{"formula": "OsPS", "sg": "P21/c", "xc": "r2SCAN+rVV10", "ρ [g cm⁻³]": 9.19, "cohesive energy [eV per atom]": 5.72, "expt.": "density 9.24 g/cm³ (arsenopyrite type, 298 K, X-ray density)"}
{"formula": "B2C", "sg": "P4/mmm", "xc": "HSE06 hybrid DFT", "ΔH_f [eV per atom]": 0.15}
{"formula": "ordered K0.5Li0.5SrF3", "sg": "Cmc21", "xc": "r2SCAN meta-GGA", "magnetic moment per atom [μB/atom]": 0.00}
{"formula": "Ta2N3", "sg": "P-3m1", "xc": "r2SCAN+rVV10", "magnetic moment per atom [μB/atom]": 0.00}
{"formula": "TaYSr2O6", "sg": "I4/m", "xc": "r2SCANh", "ΔH_f [eV per atom]": -3.47}
{"formula": "RuTi5Sb3", "sg": "P63/mcm", "xc": "r2SCAN meta-GGA", "ρ [g cm⁻³]": 7.23, "E_hull (compound itself excluded from the hull) [meV atom⁻¹]": 125, "cohesive energy [eV per atom]": 4.65, "N(E_F) [per eV per atom]": 0.95}
{"formula": "ScNiAs", "sg": "F-43m", "xc": "DFT (PBE)", "ΔH_f [eV per atom]": -0.99}
{"formula": "NdRh6TlB2", "sg": "Fm-3m", "xc": "r2SCAN meta-GGA", "remark": "4f moments left out; the magnetic order is undecided", "magnetic moment per atom [μB/atom]": 0.12}
{"formula": "ZrCu", "sg": "Cmcm", "xc": "r2SCAN meta-GGA", "cell volume per atom [Å^3/atom]": 17.4}
{"formula": "CuPd2Li", "sg": "P4/mmm", "xc": "r2SCAN meta-GGA", "ρ [g cm⁻³]": 8.99, "E_hull (compound itself excluded from the hull) [meV atom⁻¹]": -20, "cohesive energy [eV per atom]": 3.72, "N(E_F) [per eV per atom]": 0.28}
{"formula": "ordered Hf0.75Ti0.25O2", "sg": "P-43m", "xc": "r2SCANh", "calculated bandgap energy [eV]": 4.89}
{"formula": "Mn2LaGe2", "sg": "I4/mmm", "xc": "DFT (PBEsol)", "highest magnetic moment on any atom [μB]": 2.00, "saturation magnetisation μ_0M_s [T]": 0.00, "unsigned degree of spin polarisation at E_F [%]": 0.0, "min(E_non-FM) − E_FM [meV per magnetic atom]": -10, "expt.": "ordered moment 3.13 μB (for Mn, roughly, the total of in-plane spiral and ferromagnetic components, at 28 K, by neutron diffraction, on a powder), saturation moment per atom 0.6 μB (ThCr2Si2 type, powder, 4.2 K, at 20 kOe, Faraday method)"}